trigonal Sr$_2$Ni [P$\bar{3}$m1] by r²SCAN+rVV10 => volume 36.8 Å³/atom
orthorhombic Cs$_3$W$_2$Si$_2$N$_8$ [Pmm2] by r2SCAN meta-GGA => volume 19.2 Å³/atom
monoclinic TlCdB$_5$O$_{10}$ [P2$_1$/c] by r2SCAN meta-GGA => volume 9.5 Å³/atom
triclinic Mg$_5$Sb$_4$O$_{15}$ [P1] by r2SCAN meta-GGA => volume 10.9 Å³/atom
triclinic BPO$_4$NH$_3$ [P1] by r²SCAN+D4 => volume 9.2 Å³/atom
WMoC [P31m] by r2SCAN meta-GGA => volume 12.4 Å³/atom
Pd4Pt4Sn [I4/mmm] by r2SCAN meta-GGA => volume 15.5 Å³/atom
monoclinic Ni$_2$AlSi [P2$_1$] by r2SCAN meta-GGA => volume 11.5 Å³/atom
triclinic CuMo$_2$O$_6$ [P$\bar{1}$] by r²SCAN+U => volume 14.0 Å³/atom
cubic K$_2$MoO$_4$ (potassium molybdate(VI)) [Fd$\bar{3}$m] by r²SCAN+U+rVV10 => volume 17.1 Å³/atom; vs experiment: K2MoO4 (C2/m): volume 18.21 Å³/atom (diffraction)
La17GdO24Cl6 [P1] by r2SCAN meta-GGA => volume 20.9 Å³/atom
Mn4AlB5 [Cmcm] by r2SCAN meta-GGA => volume 8.9 Å³/atom
orthorhombic GdAlTiO$_5$ [Pbam] by r²SCAN+U => volume 11.2 Å³/atom
cubic Tl$_2$MgO$_4$ [Fd$\bar{3}$m] by r2SCAN meta-GGA => volume 14.0 Å³/atom
CaLaAlO4 [I4mm] by r2SCAN meta-GGA => volume 12.1 Å³/atom
tetragonal NaNb$_4$In [P4/nmm] by r²SCAN+rVV10 => volume 20.8 Å³/atom